Calculated properties

When Sr3Ir8Ge7Si [Amm2] is calculated with r2SCAN, the mass density is 10.97 g cm⁻³, the signed distance to the hull of all other phases (positive above) is 86 meV/atom, the cohesive energy per atom is 5.56 eV/atom and the DOS at the Fermi level is 0.30 per eV per atom. We ran r2SCAN on AgMg6GaSe8 [F-43m] and found that its net spin moment is 0.00 μB per atom. We ran r2SCAN+U on CuRu2O6 [P-1] (remark: the magnetic order is undecided) and found that its largest site-resolved magnetic moment is 1.29 μ_B, its saturation magnetic polarisation Js is 0.00 T and its energy of the lowest non-ferromagnetic order relative to the ferromagnetic state is -186 meV per magnetic atom. We ran HSE06 on perovskite calcium hafnium sulfide and found that its calculated Eg^dir is 1.49 eV and its calculated fundamental gap including spin–orbit effects is 1.49 eV. We ran r2SCAN on Li2MgPtTi2O8 [P4_32_12] and found that its compression modulus is 117 GPa. We ran HSE06 on NiTiO3 (nickel titanium oxide) [R3c] and found that its mean atomic volume is 10.0 A^3/atom. Experimentally, NiTiO3 (R-3) has a volume of 10.11 Å³/atom (diffraction). When Ca2AgGaTe4 [P2_1/m] is calculated with r2SCAN+rVV10, the mass density is 5.13 g cm⁻³, the signed distance to the hull of all other phases (positive above) is 113 meV/atom and the cohesive energy per atom is 3.58 eV/atom. When interstitial H in Li3Cd2SbO6 [Fddd] is calculated with the study of a defect in DD-RSH-CAM (with r2SCAN's lattice and size correction), the E_f(H_i⁺) at the VBM (DD-RSH-CAM, relative to H2 gas) is -2.91 eV. We ran r2SCAN on MgB12H12 [R-3] and found that its net spin moment is 0.00 μB per atom. We ran r2SCAN+rVV10 on HgGaSbTe [R3m] and found that its net spin moment is 0.00 μB per atom. When NbRh3Ga2 [P4/nmm] is calculated with r2SCAN, the net spin moment is 0.00 μB per atom. When Be2InPN4 [I-42m] is calculated with HSE06, the calculated Eg^dir is 4.57 eV and the calculated fundamental gap including spin–orbit effects is 4.09 eV. When Ba3PtV4(PO4)8 [P1] is calculated with r2SCAN+U, the mean atomic volume is 13.8 A^3/atom. When ZnAlCrS4 [P4_122] is calculated with r2SCAN, the largest site-resolved magnetic moment is 2.74 μ_B, the saturation magnetic polarisation Js is 0.00 T and the energy of the lowest non-ferromagnetic order relative to the ferromagnetic state is -7 meV per magnetic atom. When SmPaO4 [R-3m] is calculated with r2SCAN, the formation energy is -3.99 eV/atom. We ran r2SCAN+rVV10 on the (11-20) surface of Mg4Ge2Te3 [P63/mmc] and found that its electron work function is 4.45 eV.